Computed values

| Compound | Space group | Theory | Cell volume per atom [Å³/atom] | measured |
|---|---|---|---|---|
| CaTeO₃ | P2₁, monoclinic | r2SCAN+rVV10 | 17 | volume 17.48 Å³/atom (diffraction) |